## NbNi4 [Imma], (001) surface, 6.1 Å film
PBEsol results
density of states N(E) averaged over approximately E$_F$ ± 0.2 eV: 1.153 states/eV per atom

## (1 1 0) L10 FeNi surface, thickness t = 10.5 Å
LDA results
remark: doubtful: it includes the strain energy of another functional's geometry
γ$_{surf}$: 3.04 J m-2

## C$_3$In$_2$N$_3$Zr$_8$ [No. 164], W replacing Zr (W$_\text{Zr}$) (next to 6 C), substitution level 1/24
PBEsol results
substitutional energy: 1.70 eV

## corundum-type indium sesquioxide [No. 167]
HISS results
theoretical width of the largest electronic gap close to E$_F$: 3.938 eV
theoretical HOMO-LUMO energy gap ΔE$_{HL}$: 3.938 eV
lab value: optical gap = 3.7 eV (corundum (α))

## Cd$_2$HgSe$_2$Te [No. 8]
r2SCAN results
unit cell dimension a: 16.45 angstrom
b-axis lattice constant: 4.451 angstrom
length of lattice vector c: 10.57 angstrom

## Mg2TiO4 [P4122], Bi substituting for Ti, 1 in 4
AM05 results
remark: doubtful
total magnetic moment per cell: 0.008 μB
largest atomic spin magnetic moment: 0.001 μB

## BaCuScSe$_3$ [No. 63]
PBEsol results
average electron effective mass: 0.67 m_0

## (1 0 0) Ag$_2$CuInSe$_4$ surface [No. 121], thickness t = 10.7 Å
r2SCAN+SOC results
work function: 5.64 eV

## (10$\bar{1}$0) Ca$_2$Cu$_4$GeSi surface [No. 164], thickness t = 3.5 Å
HSE06 results
density of states N(E) averaged over approximately E$_F$ ± 0.2 eV: 0.279 states/eV per atom

## Y6Au4AlGa [I4/mmm]
r2SCAN results
theoretical energy band gap: 0.00 eV

## Sc6CuTe2 [P-62m], neutral Te vacancy, 27-atom cell
r2SCAN results
average outward relaxation of the first-neighbor shell around the defect: -0.005 angstrom
maximum atomic displacement in the host lattice: 0.064 angstrom

## (1 0 0) Al$_2$B$_2$Co$_3$ surface [No. 65], thickness t = 4.4 Å
vdW-DF-C09 results
density of states N(E) averaged over approximately E$_F$ ± 0.2 eV: 0.926 states/eV per atom
DOS spin polarization near E$_F$: -21.46 %
largest atomic spin magnetic moment: 1.150 μB

## BaSe$_3$Ta [No. 194], Sr replacing Ba (Sr$_\text{Ba}$), substitution level 1/6
BEEF-vdW results
density of states N(E) averaged over approximately E$_F$ ± 0.4 eV: 0.425 states/eV per atom

## CTi$_2$Tl MAX phase, N replacing C (N$_\text{C}$), substitution level 1/8
r2SCAN results
density of states N(E) averaged over approximately E$_F$ ± 0.4 eV: 0.350 states/eV per atom

## (1 0 0) MnSnTe$_4$Tl$_2$ surface [No. 121], thickness t = 12.6 Å
HSE06 results
remark: not the ground state
γ$_{surf}$: 0.13 J m-2

## (1 0 0) D022 Ni$_3$Ta surface [No. 139], thickness t = 3.6 Å
vdW-DF2 results
theoretical energy band gap: 0.00 eV

## IrSF [P3m1], sheet, 1 layer
MS2 results
remark: doubtful: it includes the strain energy of another functional's geometry
heat of formation: -0.65 eV per atom

## (0 1 0) Pb$_2$S$_3$Sn surface [No. 59], thickness t = 6.2 Å
PBEsol results
remark: doubtful: the gap is so narrow that the bands may be crossed or inverted
theoretical energy band gap: 0.08 eV

## (0 1 0) RhRuTe$_4$ surface [No. 14], thickness t = 12.8 Å
r2SCAN+rVV10 results
density of states N(E) averaged over approximately E$_F$ ± 0.2 eV: 0.449 states/eV per atom

## (1 1 0) cesium peroxide surface [No. 64], thickness t = 13.3 Å
HSE06 results
theoretical energy band gap: 1.95 eV

## Cd$_3$Mg$_3$S$_4$Te$_2$ [No. 8], neutral native Mg interstitial (Mg$_\text{i}$), 36-atom supercell, referenced to the pure elements
r2SCAN results
remark: doubtful: a label or description may not fit the structure that was computed
defect formation energy: 1.08 eV

## (1 0 0) Al$_2$EuGa$_2$ surface [No. 139], thickness t = 6.3 Å
PBEsol results
magnetic moment: 1.40 μB per atom

## (10$\bar{1}$0) RuV$_2$ surface [No. 164], thickness t = 10.7 Å
r2SCAN+D3(BJ) results
density of states N(E) averaged over approximately E$_F$ ± 0.2 eV: 0.922 states/eV per atom

## (11$\bar{2}$0) ordered InP$_{0.6}$As$_{0.4}$ surface [No. 166], thickness t = 3.9 Å
HSE06 results
remark: doubtful
theoretical energy band gap: 0.26 eV
lab value: InP0.6As0.4 (alloy, F-43m): band gap = 0.93 eV (film, 4 K, photoluminescence)

## (1 1 0) C$_2$HfN$_3$Ti$_4$ surface [No. 107], thickness t = 6.5 Å
HSE06 results
work function: 2.91 eV

## triclinic CuWO4 [P-1], (110) surface, 6.9 Å film
r2SCAN results
remark: not the ground state
theoretical energy band gap: 0.41 eV
lab value: bulk CuWO4 (P-1): band gap = 2.3 eV

## Hf$_{10}$NiPd [No. 12]
LDA results
density of states N(E) averaged over approximately E$_F$ ± 0.4 eV: 1.153 states/eV per atom

## In$_3$MgY$_4$, slab model of the (100) surface, parent-cubic {110} orientation, thickness of about 10 Å, with replacement of the outermost indium by mercury
PBEsol results
average nearest-neighbor distance: 3.135 angstrom
separation of the outermost nuclei along the surface normal: 8.232 angstrom
shortest interatomic distance between a substituted site and the remainder of the film: 3.071 angstrom

## (1 1 0) CLa$_6$N$_2$ surface [No. 2], thickness t = 6.2 Å
HSE06 results
remark: doubtful: it includes the strain energy of another functional's geometry
γ$_{surf}$: 0.71 J m-2

## AgAl$_4$Au$_3$O$_8$ [No. 44]
SevenNet-l3i5 (machine-learned potential) results
heat of formation: -1.92 eV per atom

## AlCaCu$_2$ [No. 160]
SevenNet-0 (machine-learned potential) results
heat of formation: -0.21 eV per atom

## Sc3NiCu2 [Cmmm], (010) surface, 6.7 Å film
r2SCAN results
average nearest-neighbor distance: 2.668 angstrom
vertical distance between the film's topmost and bottommost nuclei: 4.390 angstrom
minimum interatomic distance: 2.616 angstrom